With PET-MAD-S 1.6 (machine-learned potential), we obtain for cubic perovskite KSnI3 (space group Pm-3m) (at 4 GPa) a volume of 40.0 Å³ per atom.

Calculations on Sn2CaCdCu4S8 (space group P-42m) with PET-OMat-S (machine-learned potential) yield a shear modulus (Hill average) of 15.79 GPa, a Young's modulus (Hill average) of 43.56 GPa, an elastic constant C11 of 78.64 GPa, an elastic constant C12 of 55.40 GPa, an elastic constant C13 of 51.47 GPa and an elastic constant C33 of 68.79 GPa.

Calculations on RbInS2 (space group I4/mcm) with r2SCAN yield an electron effective mass of 0.31 electron masses.

With PET-OMAD-S (machine-learned potential), we obtain for the hafnium titanium vanadium silicide HfTi2VSi4 (space group Pmmm) a formation energy of -0.50 eV per atom.

Calculations on PtHfS2Se2 (space group P2/m) (+2.25% shear strain between [001] and [010]) with r²SCAN+rVV10 yield an energy relative to the unstrained cell of 1.292 meV/atom and a shear stress of 0.828 GPa.

With PBEsol, we obtain for W3Mo (space group P2/m) a shortest distance from W to its first shell of neighbours of 2.723 Å and a longest distance from W to its first shell of neighbours of 2.737 Å.

With HSE06@PBE, we obtain for ordered Sn0.5Ge0.5O2 (space group P2_1/c) (+0.5% biaxial strain in the (001) plane) a calculated smallest direct gap of 2.789 eV.

With SevenNet-l3i5 (machine-learned potential), we obtain for WGeSi (space group Amm2) (+2% uniaxial strain along [010]) a volume of 14.6 Å³ per atom.

Calculations on the hafnium zirconium nitride Hf2Zr2N3 (space group R3m) (+1.6% biaxial strain in the (0001) plane, other dimensions held) with r²SCAN+rVV10 yield a density of states within about 0.2 eV of the Fermi level of 0.622 states/eV per atom.

With rigid-ion Morse (force field), we obtain for TiSi3O8 (space group P3m1) (+2.4% uniaxial strain along [1-100]) a volume of 18.6 Å³ per atom.

Calculations on AuF2 (space group Pbca) with LDA (remark: doubtful) yield a density of states within about 0.4 eV of the Fermi level of 0.469 states/eV per atom and a highest zone-centre vibration of the computed cell of 492.2 cm⁻¹.

With PBE, we obtain for Hg2ZnSe2Te (space group Immm) a density of states within about 0.2 eV of the Fermi level of 0.456 states/eV per atom.

With PBE, we obtain for the scandium aluminum indium nitride ScAlIn2N4 (space group P2/m) (+1% biaxial strain in the (001) plane) (remark: without LO-TO splitting) a highest zone-center phonon of 604 cm⁻¹.

With rev-vdW-DF2, we obtain for PbSi4CGe4 (space group R3m) (at 4 GPa) a change in volume of -6.259 %.

Calculations on WMo2ReSe8 (space group P-6m2) with PBE yield a calculated band gap of 0.00 eV.

Calculations on the lithium oxide Li2O (space group Pn-3m) with PBEsol yield a lowest optical phonon at the zone centre (negative if imaginary) of -87.38 cm⁻¹.

With GW (G0W0 from LDA), we obtain for HfSSe (space group P3m1) a calculated band gap of 1.16 eV.

Calculations on the silver manganese aluminum fluoride AgMnAlF6 (space group P4_2nm) with r2SCAN yield a magnetic moment of 0.56 μB per atom.

With LDA, we obtain for the Li-Cd-Sn compound Li2CdSn (space group P-6m2) a density of states within about 0.2 eV of the Fermi level of 0.475 states/eV per atom and a mean Fermi velocity of 8.529 10⁵ m/s.

With rigid-ion Morse (force field), we obtain for the barium strontium titanium oxide BaSrTi2O6 (space group P4/mmm) (-1.5% biaxial strain in the (001) plane) an energy relative to the unstrained cell of 4.239 meV/atom and a mean in-plane stress, positive in tension of -3.719 GPa.

With r²SCAN+rVV10, we obtain for B2NAs (space group P-6m2) a formation energy of 0.62 eV per atom.

Calculations on the titanium niobium germanide TiNbGe2 (space group Amm2) (+1.5% biaxial strain in the (100) plane) with PBEsol yield a density of states at the Fermi level of 0.563 states/eV per atom, a mean Fermi velocity of 4.841 10⁵ m/s, an energy relative to the unstrained cell of 4.767 meV/atom and a mean in-plane stress, positive in tension of 2.886 GPa.

With PET-MAD-S 1.6 (machine-learned potential), we obtain for ordered InP0.875As0.125 (space group R3) (-2.4% uniaxial strain along [0001]) an energy relative to the unstrained cell of 3.903 meV/atom and a uniaxial stress, positive in tension of -2.166 GPa.

Calculations on Y2InN3 (space group P-3m1) with PET-OMat-S (machine-learned potential) yield a shear modulus (Hill average) of 85.17 GPa, a Young's modulus (Hill average) of 215.3 GPa, an elastic constant C11 of 293.8 GPa, an elastic constant C12 of 94.09 GPa, an elastic constant C13 of 77.87 GPa and an elastic constant C33 of 280.6 GPa.

Calculations on VSnSe4 (space group P2/m) with PBE+D3(BJ) yield a formation energy of -0.45 eV per atom.

With PBE, we obtain for TiO2 (space group P3221) (on the lattice of SnO2) an electron effective mass of 1.54 electron masses. When unstrained TiO2 (anatase, I41/amd) is measured, the electron mass is 1 m_e (single crystal).

With LDA, we obtain for h-BN (space group P63/mmc) (-1.2% biaxial strain in the (0001) plane) a volume of 8.5 Å³ per atom. Experiment gives unstrained BN (P63/mmc) a volume of 9.04 Å³/atom (diffraction).

With PBE, we obtain for the copper indium selenide CuInSe2 (space group Fdd2) a lattice constant a of 8.304 Å, a lattice constant b of 8.306 Å, a lattice constant c of 11.80 Å, a density of 5.489 g/cm³ and a mean distance to the nearest neighbour of 2.500 Å. Experiment gives CuInSe2 (chalcopyrite, I-42d) a density of 5.77 g/cm³.

Calculations on the Al-Cu compound Al2Cu (space group I4/mcm) (at 9 GPa) with PBEsol yield a density of states within about 0.2 eV of the Fermi level of 0.317 states/eV per atom.

Calculations on cubic CaF2 with HSE06@PBE yield a calculated smallest direct gap of 9.478 eV. As measured, it has a smallest direct gap of 12.1 eV (far-UV reflectance).

With LDA, we obtain for MgCu3S2Se2 (space group P3m1) a volume of 19.3 Å³ per atom.

Calculations on Zn3SSeTe (space group Imm2) with optB88-vdW yield an electron effective mass of 0.11 electron masses.